DFT results

monoclinic Ni<sub>4</sub>GeSi<sub>3</sub> (Pm) by DFT-PBEsol -> shortest Ni–X distance (X in the first shell) 2.257 Å, d<sub>max</sub> from Ni to its first coordination shell 2.741 Å
MgO (Fm-3m), +1% biaxial strain in the (001) plane by DFT-PBE -> frequency of the lowest Γ-point optical mode (negative values denote imaginary frequencies) 335.1 1/cm, average high-frequency dielectric constant 3.257, direction-averaged n(0) 1.805, birefringence Δn (n<sub>e</sub> − n<sub>o</sub>) -0.011 [measured: unstrained MgO (Fm-3m): refractive index = 1.736 (mean index); unstrained MgO (cubic, Fm-3m): electronic permittivity = 2.964]
tetragonal MnFe<sub>6</sub>Ni (P4/mmm) by DFT-PBEsol -> atomic volume 10.9 Å³/atom
TiBiAl2O6 (R3) by SevenNet-0 (machine-learned potential) (remark: without LO-TO splitting) -> ω<sub>max</sub>(Γ) 676 1/cm
Nb4S5Se3 (P3m1) by DFT-r2SCAN (remark: doubtful) -> DOS within ~0.4 eV of E<sub>F</sub> 0.673 states/eV per atom
Mg2AsBr (R-3m), -0.5% biaxial strain in the (10-10) plane by DFT-PBE -> atomic volume 23.2 Å³/atom
rhombohedral HfSiC<sub>2</sub> (R3m) by DFT-PBEsol (remark: doubtful) -> electron band mass 0.61 m0
alpha-GeTe (R3m) by PET-MAD-S 1.6 (machine-learned potential) -> Hill shear modulus 24.31 GPa, E<sub>VRH</sub> 57.83 GPa, elastic modulus C<sub>11</sub> 83.33 GPa, elastic modulus C<sub>12</sub> 14.94 GPa, elastic modulus C<sub>13</sub> 19.31 GPa, elastic modulus C<sub>33</sub> 31.73 GPa [measured: shear modulus = 20 GPa (resonant ultrasound spectroscopy at room temperature), Young's modulus = 50.9 GPa (resonant ultrasound spectroscopy at room temperature)]
hexagonal CoNi<sub>4</sub>Cu<sub>5</sub> (P-6m2), at 5 GPa by DFT-PBE -> DOS within ~0.2 eV of E<sub>F</sub> 0.869 states/eV per atom, spin polarization near E<sub>F</sub> -24.16 %, maximum spin magnetic moment on a single atom 1.601 Bohr magnetons
monoclinic K<sub>2</sub>BaGeO<sub>4</sub> (C2), on the lattice of K2PbGeO4 by LAK -> electron band mass 0.42 m0
trigonal Sn<sub>2</sub>Si<sub>6</sub>C<sub>5</sub>Ge<sub>3</sub> (P3m1) by rev-vdW-DF2 -> DOS within ~0.4 eV of E<sub>F</sub> 0.171 states/eV per atom
hexagonal Ru<sub>3</sub>Ni (P-6m2) by DFT-r2SCAN -> bulk elastic modulus 300 GPa
trigonal In<sub>2</sub>AlP<sub>2</sub>As (P3m1) by MACE-MPA-0 (machine-learned potential) -> frequency of the lowest Γ-point optical mode (negative values denote imaginary frequencies) 46.28 1/cm
hexagonal chromium disilicide (CrSi<sub>2</sub>) (P6<sub>4</sub>22) by MACE-MPA-0 (machine-learned potential) -> Debye temperature from elastic constants 757.8 K [measured: Debye temperature = 793 K (single crystal, from elastic constants, from the single-crystal elastic constants of Nakamura)]
zinc-blende BP (F-43m) by rSCAN -> formation energy -0.49 eV per atom [measured: formation enthalpy = -27.6 kcal/mol (cubic, 298 K)]
rhombohedral CuHFCl (R3m), +2% biaxial strain in the (0001) plane, other dimensions held by DFT (LDA) -> electron band mass 0.34 m0